| Formula | Symmetry | Case | Method | Remark | Computed band gap [eV] | experiment |
|---|---|---|---|---|---|---|
| chalcopyrite ZnSnP2 | I-42d | -1% biaxial strain in the (001) plane | DFT-HSE06 | - | 1.8 | unstrained ZnSnP2 (chalcopyrite, I-42d): band gap = 1.64 eV (photoelectrochemical measurement) |
| RhSi2 | I4/mcm, #140 | - | WC | - | 0.0 | - |
| MgZnCuInS4 | I-4 | - | revPBE0 | - | 3.0 | - |
| Li3N | Pm-3m, #221 | uniaxial strain ε = -1.5% along [001] | r2SCAN0 | - | 2.6 | unstrained Li3N (hexagonal alpha-Li3N, P6/mmm): band gap = 2.18 eV (single crystal, optical measurement) |
| As4CaWZn2 | I-42m, #121 | - | vdW-DF2 | - | 0.0 | - |
| AlAs4NSb4 | I-4, #82 | uniaxial strain ε = +1% along [110] | DFT-HSE06 | doubtful | 0.3 | - |
| Cu4Ga2NiPt5 | C2/m, #12 | - | DFT (LDA) | - | 0.0 | - |
| KSe8 | I4/mmm, #139 | - | DFT-r2SCAN | - | 0.0 | - |
| Sb3Se2 | R-3m, #166 | (0001) biaxial strain, ε = -3.6% | GAM | doubtful: it relaxed to a cell whose proportions differ from the given one's by over 8% | 0.0 | - |
| CdPb2S3 | Immm | +0.8% biaxial strain in the (001) plane | DFT-r2SCAN | - | 0.9 | - |
| Ba4InSb4Tl3 | Cm, #8 | - | r2SCAN+D4 | - | 0.9 | - |
| I4KRb2Tl | P2/m, #10 | - | DFT (LDA) | - | 3.2 | - |
| rock-salt LaSb | - | - | LDA (VWN) | - | 0.0 | band gap = 0 eV (NaCl type, a metal, no gap) |
| AgInAt4 | I-4 | -1.6% biaxial strain in the (001) plane | r2SCAN0+SOC | - | 2.0 | - |
| Ti2MoAl5 | I4/mmm | - | DFT-r2SCAN | - | 0.0 | - |
| BrI2K3 | P-3m1, #164 | - | N12 | - | 3.8 | - |